DFT results

Ba2 O6 Sn1 Ti1 in Fm-3m | DFT (PBEsol) | ΔHf -2.8 eV atom⁻¹
In2 La1 Rh2 Zn1 in Cccm | hybrid DFT (HSE06) | ΔHf -0.6 eV atom⁻¹
Cu2 Fr2 Te4 Ti1 in C222 | PET-MAD-S 1.6+D3(BJ) (machine-learned potential) | ΔHf -0.8 eV atom⁻¹
Ba2Sr2Mg4Si3Ge in I4mm | PET-OMat-S (machine-learned potential) | ΔHf -0.4 eV atom⁻¹
Ag1 Cs1 F6 Si1 in P312 | PET-MAD-S 1.6 (machine-learned potential) | ΔHf -2.9 eV atom⁻¹
Ag5Ge in C2/m | DFT (PBEsol) | ΔHf 0.0 eV atom⁻¹
Bi1 Cd1 F6 Li1 in P3 | SCAN+rVV10 | ΔHf -2.7 eV atom⁻¹
As1 Se1 Zr1 in Immm | MS-PBEl | ΔHf -1.2 eV atom⁻¹
Ca2 Cu1 Ga1 Rh1 in Imm2 | OFR2 | ΔHf -0.5 eV atom⁻¹
Ag2 Cs1 Na1 Se2 in P-3m1 | DFT (r2SCAN) | ΔHf -0.8 eV atom⁻¹
BaYAgS3 in Cmcm | PET-OMAD-S (machine-learned potential) | ΔHf -1.7 eV atom⁻¹
zinc orthosilicate in I-42m | vdW-DF | ΔHf -2.2 eV atom⁻¹; vs experimental value: Zn2SiO4 (R-3): formation enthalpy = -1643 kJ/mol (298 K, Kubaschewski's thermochemical tables)
bismuth diselenide in P-1 | PET-OMat-S (machine-learned potential) (remark: doubtful: it includes the strain energy of another functional's geometry) | ΔHf -0.3 eV atom⁻¹
Ca1 Cl4 Fr2 in I4/mmm | DFT (PBEsol) | ΔHf -2.2 eV atom⁻¹
TiAu3In2 in P4/mmm | hybrid DFT (HSE06) (remark: doubtful: it includes the strain energy of another functional's geometry) | ΔHf -0.2 eV atom⁻¹
Li1 O6 Pb1 Sc1 Sn1 in R3 | DFT (PBEsol) | ΔHf -2.0 eV atom⁻¹
Al4PAsSb2 in P3m1 | DFT (r2SCAN) | ΔHf -0.4 eV atom⁻¹
H6 Rh1 Y1 in R-3m | PET-MAD-S 1.6 (machine-learned potential) | ΔHf -0.4 eV atom⁻¹
Hf2 N6 Nb1 Ti3 in P-6m2 | r2SCAN+rVV10 (remark: doubtful: it includes the strain energy of another functional's geometry) | ΔHf -1.8 eV atom⁻¹
Ag1 Au3 In8 in Pm-3m | OFR2 (remark: doubtful: it includes the strain energy of another functional's geometry) | ΔHf -0.2 eV atom⁻¹
As1 Pd5 Zn1 in P4/mmm | DFT-LDA | ΔHf -0.4 eV atom⁻¹
SrBe2PAs in I4mm | DFT (PBEsol) | ΔHf -0.7 eV atom⁻¹
gallium orthoniobate in C2/m | DFT (PBEsol) | ΔHf -2.4 eV atom⁻¹
1T-chromium ditelluride in P-3m1 | DFT-LDA | ΔHf -0.1 eV atom⁻¹